Calculations on CsW2O6 (Fd-3m) (double counting: following, bands: r2scan, kelvin: 600) with r²SCAN+DMFT at 600 K with no U on the anions, paramagnetic, with an assumed rate for phonons yield a ρ (paramagnetic, DMFT, T = 600 K) of 431 μΩ cm and a Seebeck coefficient S of the paramagnetic phase at T = 600 K from DMFT of -63 μV K⁻¹.
Calculations on LaSnBi (Cmcm) with r²SCAN+rVV10 yield a plasma frequency anisotropy ω_p,mid/ω_p,max along the principal axes of 0.92, a solar-weighted absorptance of a planar surface of 42 %, a light transmittance τ_v of a layer of thickness 10 nm under daylight illumination of 31 %, a negative of the ratio of the real to the imaginary part of the permittivity at 1064 nm of 0.50, a reflectance at 1064 nm of 69 % and a polarization-dependent reflectance difference (1064 nm) of 30 points.
Calculations on NaAlSe2 (I-42d) with r²SCAN+rVV10 yield a crystal density of 3.37 g/cm3 and an energy of cohesion of 3.78 eV/atom.
Calculations on La2Cu2Sn (P4/mbm) with r2SCAN yield a spectral bandwidth of optical hyperbolicity of 0.00 eV, a chroma in the L*a*b* color space of 5, a CIELAB lightness of 78, a CIE a* of 0.00, a CIE 1976 colour parameter b* of 5 and a lowest plasma energy ħω_p over all polarisations of 3.00 eV.
With HSE06, we obtain for Ca2VO4 (Fd-3m) an E_form of -2.82 eV/atom.
Calculations on Tc8Co (211) (I4/mmm) with r2SCAN yield a specific surface energy of 1.97 J/m2.
With r2SCAN, we obtain for Sr4Nb3O10 (Pbca) an E_form of -3.08 eV/atom.
Calculations on Ag2AlBSe4 (I-4) with G0W0@r²SCAN, with spin-orbit coupling where it matters, averaged at 300 K, over all directions yield a mean effective mass of conduction electrons from one-shot GW of 0.164 m_e.
Calculations on stannite-type Cu2CdSiTe4 with an optimally tuned hybrid with spin-orbit coupling yield a calculated band gap E_g of 1.26 eV.
Calculations on orthorhombic vanadium(III) phosphate (Cmcm) (temperature: 600) with HSE06 (remark: without scattering by spins) yield a highest principal lattice thermal conductivity at 600 K from the Peierls–Boltzmann equation with the HSE06 hybrid functional of 11.61 W/(m K), an average isotopically pure lattice thermal conductivity at 600 K (BTE, HSE06) of 9.79 W/(m K), a 600 K lattice thermal conductivity (LTC) along a from the Peierls–Boltzmann equation using HSE06 of 11.61 W/(m K), a lattice thermal conductivity along the b axis at 600 K from the Boltzmann transport equation with HSE06 of 8.96 W/(m K) and a HSE06 κ_ph(600 K) along the crystallographic c axis from the Peierls–Boltzmann equation of 8.78 W/(m K).
Calculations on KSc(SO4)2 (001) (C2/m) with r²SCAN+rVV10 yield a specific surface energy of 0.37 J/m2.
With r²SCAN+rVV10, we obtain for Bi2Te3 (C2/m) a net magnetization of 0.00 μB/atom.
Calculations on a (101)-oriented surface of Li2CN2 (lithium carbodiimide) (I4/mmm) with r2SCAN yield an ionization energy of 4.71 eV.
Calculations on Sr2Sc2O5 (Cmce) with HSE06 yield a calculated smallest valence-to-conduction band separation at the same k-point of 4.94 eV, a crystal density of 5.03 g/cm3 and a signed distance to the hull of all other phases (positive above) of 212 meV atom⁻¹.
With HSE06, on the structure from r²SCAN+U, we obtain for Li2FeScSi4O12 (C2) an ε_∞ of 3.02.
Calculations on sulvanite-type copper niobium sulfide with r2SCAN yield a compression modulus of 43 GPa.
With Boltzmann equation in r²SCAN+U, we obtain for Fe13O15 (P-1) (remark: without scattering by spins) a lattice thermal conductivity anisotropy κ_max/κ_min at 300 K (r2SCAN+U, BTE) of 1.31, a lattice thermal conductivity along the least conductive direction at 300 K (BTE, r2SCAN+U) of 3.15 W/(m K), a Tr(κ_ph)/3 at 300 K from the phonon Boltzmann equation at the r2SCAN+U level of 3.65 W/(m K) and a κ_l,avg at T = 300 K and grain size d = 50 nm from r²SCAN+U of 2.6 W/(m K).
Measurements on CaO (Fm-3m) find a mean surface energy of 1.31 J/m² (heat of solution). With r²SCAN+rVV10, we obtain for a (210)-oriented surface of CaO (quicklime) (Pm-3m) (remark: perhaps lowered by a distortion) a specific surface energy of 0.95 J/m2.
Calculations on a (100)-oriented surface of La2S3 (lanthanum sesquisulfide) (Pnma) with r2SCAN yield a specific surface energy of 0.49 J/m2.
Calculations on Al4GeSb2Te (I-42m) with r²SCAN+rVV10 yield a shear elastic modulus of 32 GPa and a Young modulus of 81 GPa.
When RuB2 (Pmmn) is measured, the volume is 8.97 Å³/atom (diffraction). Calculations on RuB2 (P6/mmm) with r2SCAN yield a volume per atom of 8.5 Å³/atom.
With HSE06, we obtain for Ba3Ta6Si4O26 (P-62m) a calculated band gap E_g of 4.64 eV.
Calculations on Mn2FeO5 (Cmcm) with r²SCAN+U yield a net magnetization of 0.25 μB/atom.
With phonons alone in r²SCAN, at 300 K, we obtain for NdMgCu4 (F-43m) an electronic mean free path ℓ at T = 300 K from r²SCAN, with any spin–orbit coupling correction included of 7.2 nm and a ρ_ph(300 K) of 20.00 μΩ cm.
With r2SCAN, we obtain for Sc5O (C2/c) an E_form of -0.98 eV/atom.
In experiments on Zn3MoN4 (Pmn21), the volume is 12.33 Å³/atom (295 K, diffraction). Calculations on Zn3MoN4 (Pmn21) with r²SCAN+D4 yield a volume per atom of 12.0 Å³/atom.
Calculations on LaPd6Cu6 (Immm) with r²SCAN, from the optical spectrum yield a plasma frequency of the Drude term of 4.01 eV.
Calculations on inverse perovskite Ca3TlN with rev-vdW-DF2 yield a crystal density of 4.80 g/cm3, a signed distance to the hull of all other phases (positive above) of 18 meV atom⁻¹ and a DOS at the Fermi level of 0.64 per eV per atom.
With r2SCAN, we obtain for CaCu2Si (P63/mmc) a proportion of the positive part of the thermal expansion coefficient α at 300 K cancelled by phonons with Grüneisen parameter γ < 0, from the r2SCAN functional of 0.00 % and a fully quasi-harmonic mean linear thermal expansivity at T = 300 K computed with r2SCAN of 16.3 ×10⁻⁶ K⁻¹.
Calculations on rhombohedral LaCuO3 with r²SCAN+rVV10 yield a shear elastic modulus of 68 GPa and a Young modulus of 181 GPa.
When CdS (F-43m) is measured, the density is 4.82 g/cm³ (cubic). When CdS (P63mc) is measured, the cohesive energy is 128 kcal/mol, or 2.78 eV per atom. With r²SCAN+rVV10, we obtain for zinc-blende cadmium sulphide a crystal density of 4.79 g/cm3, a signed distance to the hull of all other phases (positive above) of -393 meV atom⁻¹ and an energy of cohesion of 2.99 eV/atom.
With r2SCAN, we obtain for CaZn4O5 (P3m1) a volume per atom of 12.8 Å³/atom.